With r²SCAN, we obtain for AlN (aluminum nitride) (under biaxial strain of +1% in the (0001) plane) a reciprocal of the direction-averaged inverse hole effective mass of 0.677 m₀, a strain energy Es of 2.967 meV/atom and a mean biaxial stress (tension positive) of 4.745 GPa. With DFT-LDA, we obtain for tetragonal KCdP [P4/nmm] (remark: doubtful) a reciprocal of the direction-averaged inverse hole effective mass of 0.474 m₀. Calculations on 3C-silicon carbide [F-43m] with DFT-LDA yield a reciprocal of the direction-averaged inverse hole effective mass of 0.508 m₀. In experiments on it, the hole mass is 0.45 m_e (3C). Calculations on tetragonal BeSO4 (beryllium sulfate) [I-4] (under biaxial strain of -2.4% in the (001) plane) with GGA-PBEsol (remark: doubtful) yield a reciprocal of the direction-averaged inverse hole effective mass of 4.058 m₀. With TASK, we obtain for defect chalcopyrite CdGa2S4 [I-4] a reciprocal of the direction-averaged inverse hole effective mass of 0.574 m₀. As measured, it has a hole mass of 0.59 m_e (single crystal, 10 K, analysis of measured exciton spectra). With GGA-PBE, we obtain for rock salt cesium fluoride (P = 3 GPa) a reciprocal of the direction-averaged inverse hole effective mass of 1.753 m₀, a Voigt–Reuss–Hill shear modulus of 11.49 GPa, a VRH Young's modulus of 31.10 GPa, an elastic tensor component C11 of 67.74 GPa and an elastic tensor component C12 of 19.13 GPa. In experiments on CsF (NaCl structure, Fm-3m) at ambient pressure, the shear modulus is 9.61 GPa (polycrystal, 298 K, Voigt-Reuss-Hill average of single-crystal constants, from single-crystal elastic constants), the Young's modulus is 25.41 GPa (polycrystal, 298 K, Voigt-Reuss-Hill average of single-crystal constants, from single-crystal elastic constants), the C11 is 44.06 GPa and the C12 is 13.8 GPa (single crystal, 298 K, adiabatic, ultrasonic). With PBEsol+D3, we obtain for rutile magnesium fluoride [P42/mnm] a reciprocal of the direction-averaged inverse hole effective mass of 2.916 m₀. Calculations on cubic Na4Br3Cl [Pm-3m] with rSCAN yield a reciprocal of the direction-averaged inverse hole effective mass of 1.096 m₀ and a mixing enthalpy with respect to Fm-3m NaCl and Fm-3m NaBr of 9.070 meV/atom. Calculations on rhombohedral MgGeN2 (magnesium germanium nitride) [R-3m] (under biaxial strain of -1.5% in the (0001) plane) with GGA-PBEsol yield a reciprocal of the direction-averaged inverse hole effective mass of 0.672 m₀, a Voigt–Reuss–Hill shear modulus of 167.6 GPa, a VRH Young's modulus of 401.6 GPa, an elastic tensor component C11 of 511.9 GPa and an elastic tensor component C12 of 133.6 GPa. With GGA-PBE, we obtain for rhombohedral NaPCO [R3m] (remark: doubtful: it relaxed to a cell whose proportions differ from the given one's by over 8%) a reciprocal of the direction-averaged inverse hole effective mass of 1.454 m₀. Calculations on wurtzite ZnS [P63mc] (-2% biaxial strain in the (0001) plane) with GGA-PBE yield a reciprocal of the direction-averaged inverse hole effective mass of 0.449 m₀. As measured, unstrained ZnS (P63mc) has a hole mass of 1.4 m_e (along c, top). With r2SCAN+rVV10, we obtain for δ-HAlO2 [Pmn21] (under biaxial strain of +1.5% in the (001) plane) (remark: doubtful) a reciprocal of the direction-averaged inverse hole effective mass of 1.159 m₀.